Simulation summary

crystal, symmetry, case, method, result, measured
TiO2 (titanium(IV) oxide), "P42/nmc, tetragonal", constrained to the HfO2 lattice, DFT (PBE), calculated bandgap energy 1.72 eV, unstrained TiO2 (phase not stated): band gap 3.2 eV
Hg4SSe2Te, P3m1, -, DFT (PBEsol), isotropic shear modulus μ (Hill approximation) 12.83 GPa; Hill Young's modulus EH 35.36 GPa; stiffness matrix element C11 65.86 GPa; stiffness matrix element C12 42.44 GPa; stiffness matrix element C13 35.02 GPa; stiffness matrix element C33 77.73 GPa, -
RhPt, "R-3m, rhombohedral", shear strain of +2.4% between the [1-100] and [11-20] directions, DFT (PBEsol), frequency of the lowest Γ-point optical mode (negative values denote imaginary frequencies) 123.0 cm-1, -
Al2B2N3P, "P3m1, trigonal", -, PET-OMat-S (machine-learned potential), isotropic shear modulus μ (Hill approximation) 60.89 GPa; Hill Young's modulus EH 165.0 GPa; stiffness matrix element C11 289.3 GPa; stiffness matrix element C12 163.2 GPa; stiffness matrix element C13 96.36 GPa; stiffness matrix element C33 417.3 GPa, -
NaAlNBr, "R3m, rhombohedral", pressure: 2 GPa, DFT (PBEsol), relative volume change -9.442 %, -
Ge4SSe3, Pm, -, HSE06@PBE, calculated bandgap energy 1.32 eV, "GeS0.25Se0.75 (alloy, Pnma): band gap 1.27 eV (nanostructure, diffuse reflectance)"
SnSiO4, "Pmma, orthorhombic", pressure: 6 GPa, PBEsol+D3(BJ), calculated bandgap energy 2.65 eV, -
WV3O8, "C2/m, monoclinic", -, MACE-MPA-0 (machine-learned potential), frequency of the lowest Γ-point optical mode (negative values denote imaginary frequencies) -314.9 cm-1, -
Zn4SeTe3, "R3m, rhombohedral", -, PET-OMAD-S (machine-learned potential), ΔEf -0.45 eV per atom, -
Ti2Sn3S10, "C2/m, monoclinic", -, PBE+D3(BJ), calculated Eg (direct) 0.719 eV, -
hexagonal cadmium monosulfide, -, "biaxial ε∥ = +1.5%, (0001) plane", DFT (PBEsol), calculated bandgap energy 0.92 eV, unstrained CdS (P63mc): band gap 2.45 eV (298 K)
NiCO3 (nickelous carbonate), "R-3c, rhombohedral", uniaxial strain ε = -1% along [11-20], PET-OMat-S (machine-learned potential), volume per atom 9.3 A^3/atom, unstrained NiCO3 (R-3c): volume 9.05 Å³/atom (diffraction)